Q: What does r2SCAN meta-GGA give for Pb2LaTaO6 (space group No. 148)?
A: The elastic constant C33 is 146.5 GPa, the elastic constant C44 is 50.22 GPa, the Poisson's ratio (Hill average) is 0.327, the longitudinal speed of sound in a polycrystal is 4.217 km/s, the transverse speed of sound in a polycrystal is 2.136 km/s and the elastic Debye temperature is 285.5 K.

Task: estimate the SCAN result for BaPd2Sb2 (space group No. 139).
Answer: calculated band gap 0.00 eV

Task: estimate the MS0 result for Ta3B4 (space group No. 71).
Answer: density of states within about 0.2 eV of the Fermi level 0.263 states/eV per atom

Task: estimate the r2SCAN meta-GGA result for LiFeSn2O6 (space group R3) (spins up-up-down).
Answer: largest spin moment on one atom 4.097 μB and energy relative to the parallel start 0.09 meV per Fe atom

Q: What does DFT (PBEsol) give for SrAg3Ga (space group I4mm)?
A: The volume is 22.0 Å³ per atom.

Task: estimate the r2SCAN meta-GGA result for germanium carbide (GeC) (space group No. 156).
Answer: density of states within about 0.2 eV of the Fermi level 0.182 states/eV per atom

Q: What does MACE-MPA-0 (machine-learned potential) give for V2CrIr9 (space group No. 123)?
A: The bulk modulus is 345 GPa.

As measured, CO2 (alpha-CO2 (cubic), Pa-3) has a highest zone-centre phonon of 2344 cm⁻¹ (film, 65 K, infrared transmission spectroscopy).
Task: estimate the r2SCAN+D3(BJ) result for CO2-III (space group Cmce) (+0.75% biaxial strain in the (010) plane) (remark: without LO-TO splitting).
Answer: highest zone-center phonon frequency 2390 cm⁻¹

Q: What does DFT-LDA give for C9H8ClNO3 (space group No. 2) (at 3 GPa)?
A: The mean electron effective mass is 2.53 electron masses.

Q: What does DFT (PBEsol) give for MgLi4P2 (space group No. 136)?
A: The calculated band gap is 0.45 eV.

Task: estimate the rVV10 result for C16H10ZnN4O2 (space group No. 2) (+1.2% uniaxial strain parallel to [100]).
Answer: volume 9.9 Å³ per atom

Q: What does HSE06 hybrid DFT give for ZrVMo2N4 (space group No. 2) (remark: doubtful: the cells may differ in a second way, such as a distortion that only some of them made, so their differences needn't come from the stated change)?
A: The density of states within about 0.4 eV of the Fermi level is 0.230 states/eV per atom.